Computed values

formula & space group & system & theory & remark & result & expt. \\
\hline
Sb$_2$S$_7$ & P$\bar{1}$, No. 2 & -1% biaxial strain in the (001) plane & r2SCAN+D3(BJ) & - & cell parameter a 6.571 Å; unit-cell edge length b 6.587 Å; unit-cell parameter c 10.93 Å; ρ$_{calc}$ 3.330 g/cm^3; average distance from each atom to its closest neighbor 2.252 Å; shortest Sb nearest-neighbour distance 2.357 Å & - \\
NiCo$_4$Ge$_2$ & R$\bar{3}$m, No. 166 & -0.75% biaxial strain in the (0001) plane & HISS & - & electronic DOS in a window of about ±0.2 eV centered on the Fermi energy 0.291 states/eV per atom; spin polarization around the Fermi energy -20.47 %; maximum atom-resolved spin moment 1.828 Bohr magnetons & - \\
ordered Au$_3$In$_{0.5}$Al$_{0.5}$ & P4/mmm, No. 123 & on the lattice of Pt6InAl & DFT-LDA & - & electronic DOS in a window of about ±0.2 eV centered on the Fermi energy 0.298 states/eV per atom & - \\
ilmenite CdSnO3 & R-3 & -2.4% uniaxial strain along [1-100] & GGA-PBEsol & - & calculated smallest direct gap 1.176 eV & unstrained CdSnO3 (ilmenite, R-3): band gap 3.07 eV \\
Ge$_6$Si$_5$C$_3$ & Cm, No. 8 & +1% uniaxial strain along [001] & r²SCAN & - & electronic DOS in a window of about ±0.4 eV centered on the Fermi energy 0.056 states/eV per atom; E$_{strained}$ − E$_{unstrained}$ 0.834 meV per atom; stress along the uniaxial loading direction (positive for tension) 1.678 GPa & - \\
MnAg$_3$Se$_4$ & I$\bar{4}$2m, No. 121 & spins ferromagnetic & r²SCAN & - & electronic DOS in a window of about ±0.4 eV centered on the Fermi energy 0.490 states/eV per atom; spin polarization around the Fermi energy 49.52 %; maximum atom-resolved spin moment 3.080 Bohr magnetons & - \\
ramsdellite titanium(IV) oxide & - & -2.4% uniaxial strain along [001] & SCAN0 & - & calculated band gap 5.2 eV & unstrained TiO2 (phase not stated): band gap 3.2 eV (bulk) \\
KSrSiO$_3$F & P$\bar{6}$m2, No. 187 & on the lattice of KSrCO3F & GGA-PBEsol & - & total (electronic + ionic) dielectric constant 12 & - \\
C15 NbCr$_2$ & - & +1% uniaxial strain along [110] & GGA-PBEsol & - & mean atomic volume 14 Å³ per atom & unstrained NbCr2 (Fd-3m): volume 14.13 Å³/atom (diffraction) \\
C$_{10}$H$_9$ClN$_2$O & P$\bar{1}$, No. 2 & - & rVV10 & doubtful: the cell isn't fully relaxed & mean atomic volume 10 Å³ per atom & volume 10.47 Å³/atom (294 K, diffraction) \\
RbMnBi & P4/nmm, No. 129 & - & DFT-LDA & not the ground state & net magnetic moment μ 1.4 μ_B/atom & - \\
Ta$_2$MnRu$_3$ & P4/mmm, No. 123 & - & GGA-PBEsol & - & ΔH$_f$ -0.2 eV/atom & - \\
Ge$_4$Sn$_2$Te$_3$Se$_3$ & C2/m, No. 12 & - & GGA-PBEsol & - & mean atomic volume 25 Å³ per atom & - \\
TaRe$_2$S$_4$Se$_2$ & P3m1, No. 156 & - & r2SCAN+D3(BJ) & - & ΔH$_f$ -0.5 eV/atom & - \\
Am$_2$O$_2$BrCl & P4mm, No. 99 & +2% biaxial strain in the (100) plane & GGA-PBEsol & doubtful & electronic DOS in a window of about ±0.2 eV centered on the Fermi energy 1.652 states/eV per atom; spin polarization around the Fermi energy 100 % & - \\
Ga$_5$NAs$_2$Sb$_2$ & R3m, No. 160 & - & HSE & - & electronic DOS in a window of about ±0.2 eV centered on the Fermi energy 0.092 states/eV per atom & - \\